Calculated properties

Crystal  Symmetry  Case  Method  Result  experiment
CaCr3O7  Pmmn  -  PBE+U  largest local spin magnetic moment μ_spin 2.300 Bohr magnetons  -
MnFeP2S6  -  two-dimensional crystal  DFT (PBE)  largest local spin magnetic moment μ_spin 4.058 Bohr magnetons  -
InSbNi2O6  R3  -1% isotropic strain within the (0001) plane  PBE+U  largest local spin magnetic moment μ_spin 1.682 Bohr magnetons  unstrained InSbNi2O6 (trigonal corundum-related Ni3TeO6 type, R3): ordered moment = 1.89 μB (for Ni, 1.7 K, neutron powder diffraction)
Y5CoSb3  P63/mcm  -  DFT (PBE)  largest local spin magnetic moment μ_spin 0.330 Bohr magnetons  -
Cs2Mn3PbF12  R-3m  -  DFT (r2SCAN)  largest local spin magnetic moment μ_spin 4.090 Bohr magnetons  -
Ti3VO8  P-4m2  -  DFT (PBE)  largest local spin magnetic moment μ_spin 0.803 Bohr magnetons  -
Hf3Fe5B2  P4/mbm  -  DFT (PBE)  largest local spin magnetic moment μ_spin 0.360 Bohr magnetons  -
Cs4Mg3CoF12  R-3m  -  PBE+U  largest local spin magnetic moment μ_spin 2.770 Bohr magnetons  -
CoI2  -  two-dimensional crystal  rSCAN  largest local spin magnetic moment μ_spin 2.442 Bohr magnetons  -
Mo3VS7Se  P3m1  -  hybrid DFT (HSE06)  largest local spin magnetic moment μ_spin 1.172 Bohr magnetons  -
V3Mn2SbAs3  P2/m  -  DFT (PBE)  largest local spin magnetic moment μ_spin 2.480 Bohr magnetons  -
CuWO4  P-1  +1.5% isotropic strain within the (010) plane  DFT (PBE)  largest local spin magnetic moment μ_spin 0.608 Bohr magnetons; energy difference ΔE with respect to the unstrained lattice 2.149 meV per atom; average in-plane stress (σ_xx + σ_yy)/2 (tensile > 0) 2.177 GPa  unstrained CuWO4 (P-1): ordered moment = 0.67 μB (for Cu)